Crystal	Space group	Functional	Remark	ΔHf [eV atom⁻¹]	expt.
MgPt6Ga	P4/mmm	MACE-MPA-0 (machine-learned potential)	-	-0.5	-
CdNi4Ga3	R-3m	vdW-DF-cx	doubtful: it includes the strain energy of another functional's geometry	-0.3	-
MgCd2SSe2	Cmc21	DFT (r2SCAN)	doubtful: it includes the strain energy of another functional's geometry	-1.0	-
SnPb4CGe4	I-4m2	SevenNet-l3i5 (machine-learned potential)	-	0.5	-
CsKCuBrCl6	P4/nmm	MACE-MPA-0 (machine-learned potential)	-	-1.1	-
Re3Si	Fm-3m	MACE-MPA-0 (machine-learned potential)	-	0.1	Re3Si (phase not stated): formation enthalpy = -51.7 kJ/mol (298 K)
NaInTe	Cmcm	hybrid DFT (HSE06)	doubtful: it includes the strain energy of another functional's geometry	-0.7	-
BaSi2 (barium disilicide)	P6/mmm	OFR2	-	-0.4	BaSi2 (Pnma): formation enthalpy = -140 kJ/mol (powder, Knudsen effusion vapour pressures)
ordered Sr0.25Ca0.75Cu	P3m1	r2SCAN+SOC	doubtful: it includes the strain energy of another functional's geometry	-0.1	-
Mg2SnZn2Te5	I-4m2	PET-MAD-S 1.6 (machine-learned potential)	-	-0.6	-
C6H22F4N2Sn	P-1	DFT (LDA)	doubtful: it includes the strain energy of another functional's geometry	-0.7	-
NaAlSnPbO6	R3	hybrid DFT (HSE06)	-	-1.8	-
Cs3FeSe4	I4/mmm	hybrid DFT (HSE06)	not the ground state	-0.7	-
YZnPTe	R-3m	SCAN+rVV10	doubtful: it includes the strain energy of another functional's geometry	-1.0	-
CaNi3Si2	P6/mmm	hybrid DFT (HSE06)	doubtful: it includes the strain energy of another functional's geometry	-0.6	-
InMnRh2	P4/mmm	WC	doubtful: it includes the strain energy of another functional's geometry	-0.3	-
Y3ScGeBiS2	Pm	hybrid DFT (HSE06)	-	-1.6	-
Ti2PdSb3	P-4m2	PET-OMat-S (machine-learned potential)	-	-0.4	-
Ru3Sn4	R-3m	DFT (r2SCAN)	-	-0.1	-
TiW3Si2C6	P3m1	DFT (r2SCAN)	-	0.2	-
Ba3Fe2CuO8	Pmmm	DFT (r2SCAN)	-	-2.1	-
ZnSnSe3	R-3	DFT (LDA)	doubtful: it includes the strain energy of another functional's geometry	-0.4	-
ZnGeP2 (ZGP)	R3m	PET-OMAD-S (machine-learned potential)	-	-0.1	ZnGeP2 (I-42d): formation enthalpy = -96.7 kJ/mol
ordered Ge0.5Si3.5C	Cm	r2SCAN-L	doubtful: it includes the strain energy of another functional's geometry	0.2	-
Ca2IrInO6	C2/m	r2SCAN+rVV10	doubtful: it includes the strain energy of another functional's geometry	-2.1	-
ordered In0.5Ga0.25Al0.25O	I-4	DFT (LDA)	doubtful: it includes the strain energy of another functional's geometry	-1.9	-
Ni4BSi	P4/mmm	RPA@r2SCAN	-	-0.2	-
Ti5Mo	Amm2	PET-OMat-S (machine-learned potential)	-	0.0	-
BaSrCa2As2O	I4mm	DFT-PBEsol	-	-1.8	-
rock-salt zinc(II) selenide	-	RPA@r2SCAN	-	-0.6	ZnSe (zincblende, F-43m): formation enthalpy = -163.2 kJ/mol (300 K)
Hf2FeSi	Amm2	DFT (r2SCAN)	doubtful: the cells may be in different spin or electronic states, so their differences needn't come from the stated change	-0.4	-
PtAg4In	P-6m2	DFT-PBEsol	-	0.0	-